DFT results

Within HSE06@PBE, InGaO3 (R-3) (-1.6% biaxial strain in the (0001) plane) is found to have a calculated smallest direct gap of 3.567 eV. In the lab, unstrained InGaO3 (β-Ga2O3 type, C2/m) shows a band gap of 3.3 eV (approximate).

Within PBE+D3, magnesium tin nitride (MgSnN2) (R3m) is found to have a calculated bandgap energy of 0.0 eV. In experiments on MgSnN2 (alloy, Fm-3m), the band gap is 2.3 eV.

Within HSE06, CsRe2O6 (Fd-3m) is found to have a net spin moment of 0.3 μ_B/atom.

Within B3LYP, hafnium(IV) silicate (HfSiO4) (F-43m) (pressurized to 1.5 GPa) is found to have a calculated bandgap energy of 6.6 eV. In experiments on HfSiO4 (amorphous) at ambient pressure, the band gap is 6.0 eV.